CHGNet 0.3.0 (machine-learned potential) run on cubic MgO6Pb2Te, biaxially strained by +1% in the (001) plane (remark: without LO-TO splitting) finished: ω_max(Γ) = 700 cm^-1 [measured: unstrained MgO6Pb2Te (Fm-3m): highest zone-centre phonon = 761 cm⁻¹ (powder, Raman)]
PET-OMAD-S (machine-learned potential) run on Ba2TiMoO6 [P4/mmm], -1% biaxial strain in the (001) plane finished: strain-induced change in total energy = 2.959 meV/atom, mean biaxial stress (tension positive) = -3.803 GPa
DFT (PBE) run on HgS2Zn [P3m1, No. 156] finished: lowest optical-branch frequency at the BZ center (negative for an imaginary mode) = 40.04 cm^-1
DFT (PBEsol) run on O10Ta3V [Pm, No. 6], under 10 GPa pressure finished: a-axis lattice constant = 3.824 angstrom, unit-cell edge length b = 3.729 angstrom, unit cell dimension c = 12.53 angstrom, crystal density = 7.006 g/cm³, avg. NN distance rNN = 1.842 angstrom, d_min(V–first shell) = 1.606 angstrom
SevenNet-l3i5 (machine-learned potential) run on Al5As2P3 [R3m, No. 160] (remark: without LO-TO splitting) finished: ω_max(Γ) = 425 cm^-1
GW (G0W0 from PBEsol) run on rocksalt MgO, biaxially strained by -1.2% in the (001) plane finished: computed band gap = 7.07 eV [measured: unstrained MgO (Fm-3m): band gap = 7.8 eV]
rSCAN run on Mo5W3 [Cmm2, No. 35] finished: computed band gap = 0.00 eV
PW91 run on Ni2PdPtSi4 [Pm, No. 6], biaxially strained by +1% in the (010) plane finished: density of electronic states g(E) within roughly 0.2 eV on either side of the Fermi level = 0.350 states/eV per atom, strain-induced change in total energy = 1.541 meV/atom, mean biaxial stress (tension positive) = 1.718 GPa
SevenNet-l3i5 (machine-learned potential) run on AlBiO6Sr2 [Fm-3m, No. 225] finished: volume per atom = 13.1 Å3/atom
DFT (PBE) run on C3Si2Ti [I-4m2, No. 119] (remark: without LO-TO splitting) finished: ω_max(Γ) = 809 cm^-1
DFT (PBEsol) run on N5Nb4V [I4/m, No. 87] finished: density of electronic states g(E) within roughly 0.2 eV on either side of the Fermi level = 0.530 states/eV per atom, spin polarisation near the Fermi level = 28.85 %, max. atomic spin moment ms = 1.226 μ_B
MACE-MPA-0 (machine-learned potential) run on AgMo [Cmmm, No. 65], biaxially strained by +0.8% in the (001) plane finished: strain-induced change in total energy = 2.381 meV/atom, mean biaxial stress (tension positive) = 2.838 GPa
PW91 run on WHfO4 [Cmmm], at 8 GPa finished: density of electronic states g(E) within roughly 0.2 eV on either side of the Fermi level = 0.725 states/eV per atom
DFT (PBE) run on CoGe2PdSi2 [R-3m, No. 166] finished: volume per atom = 15.8 Å3/atom
DFT-LDA run on SnS, sheet, -0.75% biaxial strain in its plane (remark: doubtful) finished: electron effective mass m* = 0.97 m₀
DFT (PBEsol) run on Al2Ga2GeO8 [Cm, No. 8], +2% uniaxial deformation along [001], cell otherwise fixed finished: avg. NN distance rNN = 1.840 angstrom, d_min(O–first shell) = 1.772 angstrom, longest center-to-vertex distance in the O coordination polyhedron = 2.094 angstrom